Ba2CaS3 (Immm, orthorhombic), (010) facet, 12.3 Å thick film / GGA-PBEsol / specific surface energy: 0.34 J/m^2
TiNb3 (P4/mmm, tetragonal) / DFT-LDA / near-Fermi-level density of states (DOS, window half-width ≈ 0.4 eV): 1.576 states/eV per atom
ScRh2Si2 (I4/mmm) / PET-OMAD-S (machine-learned potential) / atomic volume: 15.1 Å³ per atom
C40 CrSi2, Ca_Cr center, 1-in-9 replacement / r2SCAN meta-GGA (remark: doubtful: the moment doesn't fit the electron count, so bands are partly filled on this k-mesh) / net μ_spin per cell: 1.434 μ_B / highest spin magnetic moment among all atomic sites: 0.523 μ_B
ScAl5N6 (P31m, trigonal) / r2SCAN+D3(BJ) / atomic volume: 10.9 Å³ per atom
Ti5InBi2 (C2/c, monoclinic), neutral In_Bi center, relative to the pure elements, supercell of 32 atoms / r2SCAN meta-GGA / defect formation enthalpy ΔHf: 0.18 eV
ScZrRh2 (Fm-3m, cubic), Nb_Zr center, 1-in-8 replacement / GGA-PBEsol / near-Fermi-level density of states (DOS, window half-width ≈ 0.4 eV): 0.804 states/eV per atom
Ta3MoGa2C2 (P3m1, trigonal), (11-20) facet, 4.6 Å thick film / GGA-PBEsol / specific surface energy: 2.76 J/m^2
Sr2AgGa (P21/m, monoclinic), Na_Sr center (next to 4 Ag and 3 Ga), 1-in-16 replacement / r2SCAN meta-GGA / lattice constant a: 6.128 Å / unit-cell parameter b: 4.639 Å / cell length c: 9.143 Å / average of the 7 shortest interatomic distances from the doping site: 3.401 Å / ΔV/V (per-atom volumes): -0.593 %
La2Pt8Cu2Al3Ga (Pm) / PET-OMat-S (machine-learned potential) / atomic volume: 17.7 Å³ per atom
MnAlSi (P4/nmm) / optB86b-vdW / magnetic moment per atom: 0.53 μB/atom
HfZr2Se4 (P1, triclinic) / GGA-PBEsol / near-Fermi-level density of states (DOS, window half-width ≈ 0.4 eV): 0.522 states/eV per atom / Zr3Se4–Hf3Se4 mixing energy (C2/m endmembers as reference): -3.095 meV atom⁻¹
Ni9Si2Sb (P4/mmm, tetragonal) / GGA-PBEsol (remark: doubtful: the average over energy may be far from the value at the Fermi level itself, and can even change the other way) / near-Fermi-level density of states (DOS, window half-width ≈ 0.4 eV): 0.591 states/eV per atom
GeSbTe (Pnna), sheet, 1 layer / HISS / conduction band minimum below the vacuum level: 3.60 eV
DyAu2Al2 (P4/nmm, tetragonal) / GGA-PBEsol / computed band gap Eg: 0.00 eV
SnTe (Pnma, orthorhombic), isolated sheet, 1 ML / PET-MAD-S 1.6 (machine-learned potential) (remark: doubtful: it includes the strain energy of another functional's geometry) / E_form: -0.19 eV per atom
InGaS3 (P61, hexagonal), vanadium substituting for Ga, 1-in-6 replacement / GGA-PBEsol (remark: doubtful) / computed max. energy gap near EF: 1.018 eV [measured: undoped InGaS3 (P61): band gap 2.73 eV (imaging spectroscopic ellipsometry)]
SrScCuTe3 (P21/m, monoclinic), (010) facet, 4.2 Å thick film / HSE06 hybrid DFT / computed band gap Eg: 2.80 eV
SnI2O6F2 (P21, monoclinic), neutral v_F center (site 2 of 2), supercell of 44 atoms / HSE06+D3(BJ) / computed max. energy gap near EF: 2.115 eV / computed energy gap between occupied and unoccupied states: 1.161 eV / net μ_spin per cell: 1 μ_B / highest spin magnetic moment among all atomic sites: 0.142 μ_B [measured: undoped SnI2O6F2 (P21): band gap 4.08 eV]
CsLi2BaBr5 (P4/mmm, tetragonal), Rb_Ba center, 1-in-4 replacement / HSE06 hybrid DFT (remark: doubtful: it includes the strain energy of another functional's geometry) / substitutional energy: 4.89 eV
MgPd2Cu (Fm-3m, cubic), (110) facet, 4.3 Å thick film / r2SCAN+SOC / near-Fermi-level density of states (DOS, window half-width ≈ 0.2 eV): 0.279 states/eV per atom
Mn4CrO8 (C2/m), neutral Mn interstitial, 26-atom cell / GGA-PBEsol (remark: not the ground state) / near-Fermi-level density of states (DOS, window half-width ≈ 0.4 eV): 0.468 states/eV per atom / near-EF spin polarization: -50.15 % / net μ_spin per cell: 35.26 μ_B / highest spin magnetic moment among all atomic sites: 3.826 μ_B
Ca2ZnGa7 (P-4m2), neutral Ga-on-Ca antisite, 30-atom cell, from the pure elements / GGA-PBEsol / defect formation enthalpy ΔHf: 2.54 eV
AuCuSnBi (P3m1, trigonal), (11-20) facet, 8.7 Å thick film / GGA-PBEsol / specific surface energy: 0.72 J/m^2
MgPt3 (Cmmm, orthorhombic), neutral Mg_Pt center (next to 2 Mg and 10 Pt), 32-atom supercell, Pt-rich conditions / GGA-PBEsol / defect formation enthalpy ΔHf: 1.06 eV
Na2LiBiO4 (Fmmm, orthorhombic) / MACE-MPA-0+D3(BJ) (machine-learned potential) (remark: doubtful: the cell and its end members may not have kept one structure) / Li3BiO4–Na3BiO4 mixing energy (I4/mmm endmembers as reference): 35.27 meV atom⁻¹
CsTaSBr4 (C2, monoclinic), (100) facet, 11.3 Å thick film / GGA-PBEsol / average nearest-neighbor distance ⟨dNN⟩: 2.583 Å / extent of the slab's atomic coordinates along the surface normal: 9.448 Å / minimum nearest-neighbour distance: 2.174 Å
La3Ti2N6 (I4/mmm, tetragonal), (101) facet, 3.9 Å thick film / GGA-PBEsol / WF: 4.18 eV
L21 TiCu2Al, Zr_Ti center, 1-in-8 replacement / PET-OMAD-S (machine-learned potential) / substitutional energy: -0.11 eV
Hf3TaN4 (Pmm2, orthorhombic), Ti_Hf center (site 2 of 3), 1-in-12 replacement / HSE06 hybrid DFT / substitutional energy: 0.10 eV
LuScS2Br2, I substituting for Br (next to 2 Lu) in a sheet, 1 in 12 / N12-SX (remark: doubtful) / conduction band minimum below the vacuum level: 3.91 eV
Zr3TiNb2N6 (P1), neutral O interstitial, 24-atom cell, from the pure elements / SevenNet-0 (machine-learned potential) / defect formation enthalpy ΔHf: -0.50 eV